Q: What does PBEsol+SOC give for monoclinic FeMn₂CrTi₂ (No. 12) (remark: doubtful)?
A: The calculated band gap is 0.00 eV.

Task: estimate the HSE06+D3 result for Al2SeS (P2/m).
Answer: calculated band gap 2.08 eV

Q: What does HSE03 give for BeSnP2 (I-42d)?
A: The calculated band gap is 1.48 eV.

Q: What does hybrid DFT (HSE06) give for monoclinic GaInAsSb (No. 9)?
A: The calculated band gap is 0.51 eV.

Measurements on In2ZnTe4 (I-4) find a band gap of 1.4 eV (roughly, a direct gap, at an unstated temperature, by optical absorption).
Task: estimate the B3LYP result for defect chalcopyrite In₂ZnTe₄.
Answer: calculated band gap 1.97 eV

Task: estimate the hybrid DFT (HSE06) result for Fe2P-type Pt₂Ge (No. 189).
Answer: calculated band gap 0.00 eV

Task: estimate the hybrid DFT (HSE06) result for tetragonal SiTe₂ (No. 122).
Answer: calculated band gap 1.75 eV

Q: What does DFT (PBEsol) give for hexagonal ZnNb₂C (No. 194) (+2% biaxial strain in (10-10), no Poisson relaxation)?
A: The calculated band gap is 0.00 eV.

Task: estimate the hybrid DFT (HSE06) result for Ge5SnS5Te (P3m1) (-3.6% biaxial strain in the (0001) plane).
Answer: calculated band gap 0.00 eV

Q: What does r²SCAN+rVV10+SOC give for trigonal Mo₂WSe₂Te₄ (No. 156)?
A: The calculated band gap is 0.51 eV.

Q: What does DFT (PBEsol) give for rhombohedral Ga₃InP₂As₂ (No. 160)?
A: The calculated band gap is 0.17 eV.

Q: What does TM give for rhombohedral GaZnPdSr (No. 160)?
A: The calculated band gap is 0.00 eV.